| Crystal | Space group | Functional | Remark | Result | observed |
|---|---|---|---|---|---|
| beta-Fe2O3 | - | r2SCAN+U | - | largest atomic moment 3.97 μB; magnetisation 0.00 T; lead of parallel spins over the best other order -126 meV per magnetic atom | ordered moment = 4.02 μB (for Fe, 10 K, neutron powder diffraction); Fe2O3 (γ (maghemite)): saturation magnetisation = 0.503 T (bulk) |
| V4O13P2 | P1 | r2SCAN+U | - | largest atomic moment 0.82 μB; magnetisation 0.23 T; lead of parallel spins over the best other order 2 meV per magnetic atom | - |
| V6AlSn | Pm-3 | r2SCAN | - | largest atomic moment 1.32 μB; magnetisation 0.00 T; size of the spin polarisation at Fermi level 0.00 %; lead of parallel spins over the best other order -27 meV per magnetic atom | - |
| filled β-manganese Co2Mo3N | - | r2SCAN | - | largest atomic moment 1.65 μB; magnetisation 0.48 T; size of the spin polarisation at Fermi level 53 %; lead of parallel spins over the best other order 24 meV per magnetic atom | - |
| InMgDy3 | Cmcm | r2SCAN | 4f moments left out; the magnetic order is undecided | largest atomic moment 0.29 μB; magnetisation 0.00 T; size of the spin polarisation at Fermi level 0.00 %; lead of parallel spins over the best other order -3 meV per magnetic atom | - |
| CaHoV2O6 | Pc | r2SCAN+U | 4f moments left out | largest atomic moment 1.41 μB; magnetisation 0.32 T; lead of parallel spins over the best other order 2 meV per magnetic atom | - |
| WFe2Ba3O9 | P63mc | r2SCAN+U | - | largest atomic moment 3.87 μB; magnetisation 0.00 T; lead of parallel spins over the best other order -227 meV per magnetic atom | - |
| Mg2CoTa2O8 | C2/c | r2SCAN | the magnetic order is undecided | largest atomic moment 2.57 μB; magnetisation 0.24 T; lead of parallel spins over the best other order 0.0 meV per magnetic atom | - |